Simulation summary

* CsKCd$_{2}$SPo$_{2}$ (#8), +1.2% (001) biaxial strain: r2SCAN average volume per atom 38.0 Å3/atom
* ordered In$_{0.5}$Al$_{0.5}$P (#122), +3% (001) biaxial strain: MS-PBEl average volume per atom 23.9 Å3/atom
* MgMnPt$_{2}$ (#47): r2SCAN average volume per atom 15.2 Å3/atom
* lanthanum dititanate (La$_{2}$Ti$_{2}$O$_{7}$) (#12): LDA harmonic mean of the directional hole effective masses 1.477 m0
* Sn2As2Te5 (P-3m1): LDA (remark: doubtful) wavenumber of the lowest-lying optical phonon at the Brillouin zone centre (negative if imaginary) 26.96 cm⁻¹
* TaMo3CN (Cm): PBEsol average volume per atom 12.3 Å3/atom
* scandium monotelluride (ScTe) (#194): PBEsol average volume per atom 24.3 Å3/atom [experimental value: volume = 24.71 Å³/atom (293 K, diffraction)]
* Ga$_{2}$Se$_{2}$Te (#109), +4.5% (100) biaxial strain: r²SCAN+D3(BJ) theoretical band gap 1.69 eV
* CoBiTe (#31): HSE06 heat of formation -0.07 eV atom⁻¹
* Hf2TaIr (P4/mmm): PBEsol heat of formation -0.44 eV atom⁻¹
* silver bismuth sulphide (AgBiS$_{2}$) (#115), using the AgInS$_{2}$ cell parameters: PBEsol theoretical band gap 0.00 eV [experimental value: unstrained AgBiS2 (phase not stated): band gap = 0.9 eV (reflectivity)]
* ordered Cs$_{0.5}$Na$_{0.5}$ZnP (#99): HSE06 theoretical minimum vertical band gap 1.245 eV
* Sb$_{2}$AsS$_{2}$ (#12), under an applied pressure of 2 GPa: rVV10 (remark: without LO-TO splitting) top zone-centre optical mode 300 cm⁻¹
* AlSb (F-43m), +1% uniaxial strain along [110]: PBEsol+D3(BJ) average volume per atom 28.9 Å3/atom [experimental value: unstrained AlSb (F-43m): volume = 28.86 Å³/atom (diffraction)]
* Ti$_{2}$NbAl$_{5}$ (#139): LDA average volume per atom 15.3 Å3/atom
* AlBNP (#25), uniaxial strain ε = -2.4% along [001]: r2SCAN average volume per atom 11.0 Å3/atom